HSE06 hybrid DFT run on Ga3Al3PAs5 in Pmm2, no. 25, neutral P on the Al site (site 1 of 2), 24-atom cell finished: calculated widest DOS gap near the Fermi level EF = 0.545 eV, calculated E_gap (HOMO-LUMO) = 0.114 eV
r2SCAN meta-GGA run on antiperovskite Rb3AuO in Pm-3m, neutral H interstitial, 40-atom cell (remark: doubtful) finished: calculated widest DOS gap near the Fermi level EF = 0.203 eV
HSE06 hybrid DFT run on K5AuO2Te in P4/mmm, no. 123, neutral K vacancy (10-fold site), 36-atom cell finished: calculated widest DOS gap near the Fermi level EF = 2.390 eV, calculated E_gap (HOMO-LUMO) = 0.000 eV, M_tot per cell = 1 μB, highest spin magnetic moment among all atomic sites = 0.122 μB
HSE06 hybrid DFT run on CuHg2AlTe4 in Pmn21, no. 31, As at the Te position (site 1 of 3), 6.25% As (remark: doubtful: the k-mesh, or the interpolation on it, may be too coarse) finished: calculated widest DOS gap near the Fermi level EF = 0.952 eV
r2SCAN+rVV10+SOC run on In3AlPAs3 in Pm, no. 6, Cd at the Al position, 1 in 4 finished: calculated widest DOS gap near the Fermi level EF = 0.589 eV, calculated E_gap (HOMO-LUMO) = 0.000 eV
mBJ run on Mg2PbSnS4 in P2/m, no. 10 finished: calculated widest DOS gap near the Fermi level EF = 1.269 eV, calculated E_gap (HOMO-LUMO) = 1.269 eV
HSE06 hybrid DFT run on half-Heusler NbIrGe in F-43m finished: calculated widest DOS gap near the Fermi level EF = 1.304 eV, calculated E_gap (HOMO-LUMO) = 1.304 eV
r2SCAN meta-GGA run on rock-salt MgO, Ni at the Mg position, 1 in 27 finished: calculated widest DOS gap near the Fermi level EF = 3.366 eV, calculated E_gap (HOMO-LUMO) = 3.366 eV; vs observed: undoped MgO (rock-salt, Fm-3m): band gap 7.8 eV (approximate)
HSE06 hybrid DFT run on InGaAl2P4 in I-4, no. 82, neutral In interstitial, 32-atom cell finished: calculated widest DOS gap near the Fermi level EF = 0.589 eV, calculated E_gap (HOMO-LUMO) = 0.000 eV
r2SCAN0 run on Rb2KNbO4 in I-42m, no. 121, neutral O interstitial, 32-atom cell finished: calculated widest DOS gap near the Fermi level EF = 5.786 eV, calculated E_gap (HOMO-LUMO) = 5.786 eV
HSE06 hybrid DFT run on NaLa2TaO6 in R3, no. 146, neutral La vacancy (site 2 of 2), 30-atom cell finished: calculated widest DOS gap near the Fermi level EF = 4.248 eV, calculated E_gap (HOMO-LUMO) = 0.124 eV, M_tot per cell = 3 μB, highest spin magnetic moment among all atomic sites = 0.396 μB
HSE06 hybrid DFT run on Ni2SiO4 in Fd-3m finished: calculated widest DOS gap near the Fermi level EF = 4.671 eV, calculated E_gap (HOMO-LUMO) = 4.671 eV, highest spin magnetic moment among all atomic sites = 1.742 μB; vs observed: Ni2SiO4 (Pnma): ordered moment 2.03 μB (for Ni, 2 K, neutron powder diffraction)
N12-SX run on AlAs in P42/mnm, no. 136, Sb at the As position, 1 in 16 finished: calculated widest DOS gap near the Fermi level EF = 2.168 eV, calculated E_gap (HOMO-LUMO) = 2.168 eV; vs observed: undoped AlAs (zinc blende, F-43m): band gap 2.15 eV (300 K, indirect)
DD-RSH-CAM run on K4GaBr5 in I4, no. 79 finished: calculated widest DOS gap near the Fermi level EF = 5.827 eV, calculated E_gap (HOMO-LUMO) = 5.827 eV
AM05 run on Sr6S5Se in C2/m, no. 12 finished: calculated widest DOS gap near the Fermi level EF = 2.490 eV, calculated E_gap (HOMO-LUMO) = 2.490 eV
DSH run on epsilon-InSe, Au at the In position (site 2 of 2), 1 in 16 (remark: doubtful) finished: calculated widest DOS gap near the Fermi level EF = 0.637 eV; vs observed: undoped InSe (P-6m2): band gap 1.31 eV (4 K, near-band-edge photoluminescence peak)